First-principles data

## cubic ReO3 (space group Pm-3m), at 3 GPa
DFT (LDA) results
atomic volume: 13.0 Å^3/atom
experiment: ReO3 (Pm-3m) at ambient pressure: volume = 13.02 Å³/atom (diffraction)

## MgCaO2 (space group R-3m), -0.8% biaxial strain in the (0001) plane
r²SCANh results
calculated energy gap: 5.90 eV

## CaHfN<sub>2</sub> (space group P4/nmm, #129)
DFT-r2SCAN results
atomic volume: 15.7 Å^3/atom

## Ir<sub>5</sub>V<sub>3</sub> (space group Amm2, #38)
DFT-PBEsol results
bulk elastic modulus: 326 GPa

## HgInF5 (space group Cmcm)
DFT-PBEsol results
E<sub>form</sub>: -1.99 eV/atom

## monoclinic gallium oxide, uniaxially strained by -1% along [010]
DFT (LDA) results
calculated energy gap: 2.30 eV
experiment: unstrained Ga2O3 (beta, monoclinic, C2/m): band gap = 4.85 eV

## CrB-type tantalum monoboride, uniaxially strained by -0.75% along [001]
DFT-r2SCAN results
unit cell dimension a: 3.285 Å
length of lattice vector b: 8.697 Å
unit-cell parameter c: 3.132 Å
theoretical density: 14.24 g/cm^3
average distance from each atom to its closest neighbor: 2.133 Å
min. Ta–1NN distance: 2.389 Å
experiment: TaB (Cmcm): a = 3.279, b = 8.67, c = 3.155 Å (polycrystal, X-ray diffraction, on the paper's own axes); unstrained TaB (orthorhombic, Cmcm): density = 14.2 g/cm³ (298 K)

## LiHg2AlSe4 (space group I-4), +3% biaxial strain in the (110) plane
DFT-r2SCAN results
remark: doubtful
average electronic part of the relative permittivity: 7.020
zero-frequency electronic refractive index (directional average): 2.650

## AgCd<sub>2</sub>Se<sub>4</sub>Tl (space group I-42m, #121)
DFT-r2SCAN results
theoretical density: 6.093 g/cm^3
average distance from each atom to its closest neighbor: 2.655 Å
unit cell dimension a: 6.170 Å
unit-cell parameter c: 12.21 Å
mean distance between the thallium site and the 4 closest atoms: 2.685 Å

## ordered Mg<sub>0.5</sub>Cd<sub>0.5</sub>S<sub>0.75</sub>Se<sub>0.25</sub> (space group R3m, #160)
DFT-r2SCAN results
minimum optical phonon frequency ω<sub>min</sub> at the Γ point (imaginary modes negative): 32.18 1/cm

## Ga4GeBi2Se (space group I-42m)
DFT-HSE06 results
density of states within about 0.2 eV of the Fermi energy: 0.012 states/eV per atom

## ordered Ca<sub>3</sub>In<sub>0.5</sub>Ga<sub>0.5</sub>O (space group Fm-3m, #225), at p = 1 GPa
DFT-PBEsol results
minimum optical phonon frequency ω<sub>min</sub> at the Γ point (imaginary modes negative): 38.88 1/cm

## HfSi<sub>6</sub>TiV (space group Cm, #8)
DFT-HSE06 results
atomic volume: 14.1 Å^3/atom

## NbRu<sub>2</sub> (space group P-6m2, #187)
PET-OMAD-S (machine-learned potential) results
bulk elastic modulus: 243 GPa

## AgCd<sub>2</sub>InS<sub>4</sub> (space group I-42m, #121), under biaxial strain of -4.5% in the (001) plane, other dimensions fixed
DFT-HSE06 results
remark: without LO-TO splitting
highest phonon wavenumber at q = 0 (without LO–TO splitting): 352 1/cm

## AlIn<sub>2</sub>PdPt<sub>2</sub>Ti<sub>3</sub> (space group Amm2, #38)
DFT-PBEsol results
atomic volume: 16.6 Å^3/atom

## CdGeIn<sub>4</sub>O<sub>8</sub> (space group R3m, #160)
DFT (LDA) results
E<sub>form</sub>: -1.58 eV/atom

## Ca<sub>2</sub>O<sub>3</sub>Sr (space group Immm, #71)
DD-r²SCANH results
calculated energy gap: 5.45 eV

## FrLuTe<sub>2</sub> (space group P6<sub>3</sub>/mmc, #194)
r²SCAN+D3(BJ) results
m<sub>e</sub>*: 0.43 m_0

## AlN<sub>2</sub>Zr (space group I4<sub>1</sub>/amd, #141)
DFT-r2SCAN results
theoretical density: 5.785 g/cm^3
average distance from each atom to its closest neighbor: 2.025 Å
unit cell dimension a: 4.433 Å
unit-cell parameter c: 8.541 Å
mean distance between the zirconium site and the 6 closest atoms: 2.253 Å

## CdK<sub>2</sub>S<sub>4</sub>Sn (space group I-42m, #121), at p = 6 GPa
DFT-PBEsol results
minimum optical phonon frequency ω<sub>min</sub> at the Γ point (imaginary modes negative): 70.55 1/cm
average electronic part of the relative permittivity: 5.947
zero-frequency electronic refractive index (directional average): 2.439
n<sub>e</sub> − n<sub>o</sub>: 0.318

## ordered W<sub>0.75</sub>Mo<sub>0.25</sub> (space group Cmmm, #65)
DFT-r2SCAN results
atomic volume: 15.8 Å^3/atom

## Ga<sub>5</sub>Ti<sub>2</sub>Zn (space group Cmmm, #65)
DFT-r2SCAN results
calculated energy gap: 0.00 eV

## AgGaCl3Br (space group P1)
DFT-PBEsol results
Debye temperature from elastic constants: 100.1 K